DFT results

RbCa₂Cl₅ (space group #71), pressurized to 3 GPa by DFT-r2SCAN → unit-cell parameter a 4.071 angstrom, lattice parameter b 6.873 angstrom, c 14.24 angstrom, crystal density 2.858 g cm⁻³, mean NN distance 2.797 angstrom, min. Rb–1NN distance 3.405 angstrom
wolframite indium niobate by DFT-r2SCAN → unit-cell parameter a 4.858 angstrom, lattice parameter b 5.798 angstrom, c 5.154 angstrom, crystal density 6.218 g cm⁻³, mean NN distance 1.955 angstrom, β (conventional cell) 91.02 °; vs measured: a = 4.836, b = 5.771, c = 5.144 Å (powder X-ray diffraction, on the paper's own axes)
Ti₄InN₂S (space group #187) by DFT-r2SCAN → unit-cell parameter a 3.133 angstrom, c 12.47 angstrom, crystal density 5.737 g cm⁻³, mean NN distance 2.258 angstrom
Li4Sr3Ge2N6 (space group C2/m) by DFT-HSE06 → unit-cell parameter a 6.120 angstrom, lattice parameter b 10.00 angstrom, c 6.293 angstrom, crystal density 4.484 g cm⁻³, mean NN distance 2.047 angstrom, β (conventional cell) 91.34 °; vs measured: a = 6.14, b = 10.021, c = 6.313 Å (single crystal, on the paper's own axes)
AuPd₂Zn (space group #123) by DFT-r2SCAN (remark: doubtful: two programs disagree under PBEsol) → unit-cell parameter a 4.110 angstrom, c 3.609 angstrom
Rb2LiAlF6 (space group P-3m1), -3% biaxial strain in the (11-20) plane by DFT-HSE06 → unit-cell parameter a 5.846 angstrom, c 4.805 angstrom, crystal density 3.643 g cm⁻³, mean NN distance 2.045 angstrom, min. Rb–1NN distance 2.928 angstrom, longest Rb bond length in the first coordination shell 3.680 angstrom
Ca2LaSi6 (space group P6/mmm) by DFT-PBEsol → unit-cell parameter a 7.095 angstrom, c 4.181 angstrom, crystal density 3.532 g cm⁻³, mean NN distance 2.615 angstrom
zinc selenide (space group #136) by DFT-r2SCAN → unit-cell parameter a 6.889 angstrom, c 4.029 angstrom, crystal density 5.014 g cm⁻³, mean NN distance 2.428 angstrom; vs measured: ZnSe (sphalerite, F-43m): density 5.28 g/cm³
Rb4KH5 (space group R-3m), -3% biaxial strain in the (0001) plane by DFT-r2SCAN → unit-cell parameter a 4.069 angstrom, c 52.45 angstrom, crystal density 2.558 g cm⁻³, mean NN distance 2.918 angstrom, min. K–1NN distance 2.850 angstrom, longest K bond length in the first coordination shell 2.850 angstrom
VWCN (space group #156), -0.8% [11-20] uniaxial strain by DFT-r2SCAN → unit-cell parameter a 2.838 angstrom, c 5.492 angstrom, crystal density 11.36 g cm⁻³, mean NN distance 2.122 angstrom, min. N–1NN distance 2.128 angstrom, longest N bond length in the first coordination shell 2.156 angstrom
InGaBP₃ (space group #186), -1% isotropic strain within the (0001) plane by DFT-r2SCAN → unit-cell parameter a 3.690 angstrom, c 19.04 angstrom, crystal density 4.266 g cm⁻³, mean NN distance 2.206 angstrom, min. Ga–1NN distance 2.309 angstrom, longest Ga bond length in the first coordination shell 2.309 angstrom
BaSr2Tl3S3Cl3 (space group Cm), +2% biaxial strain in the (001) plane by DFT-r2SCAN → unit-cell parameter a 7.697 angstrom, lattice parameter b 13.33 angstrom, c 8.133 angstrom, crystal density 4.732 g cm⁻³, mean NN distance 3.008 angstrom, min. Sr–1NN distance 2.962 angstrom
Nb₃Mo₃PtAl (space group #25) by DFT-PBEsol → unit-cell parameter a 5.010 angstrom, lattice parameter b 5.046 angstrom, c 5.048 angstrom, crystal density 10.26 g cm⁻³, mean NN distance 2.573 angstrom
Hf3PtS3Se5 (space group P3m1) by r2SCAN+rVV10 → unit-cell parameter a 3.687 angstrom, c 23.63 angstrom, crystal density 7.291 g cm⁻³, mean NN distance 2.569 angstrom, min. Se–1NN distance 2.494 angstrom, longest Se bond length in the first coordination shell 2.670 angstrom
Zr₂SSeTe₂ (space group #156) by r2SCAN+D3(BJ) → unit-cell parameter a 3.764 angstrom, c 13.36 angstrom, crystal density 5.561 g cm⁻³, mean NN distance 2.772 angstrom, min. S–1NN distance 2.615 angstrom, longest S bond length in the first coordination shell 2.615 angstrom
CaMg₅Se₆ (space group #12), -0.5% isotropic strain within the (100) plane by DFT-r2SCAN → unit-cell parameter a 6.817 angstrom, lattice parameter b 11.73 angstrom, c 6.766 angstrom, crystal density 4.132 g cm⁻³, mean NN distance 2.705 angstrom, min. Ca–1NN distance 2.865 angstrom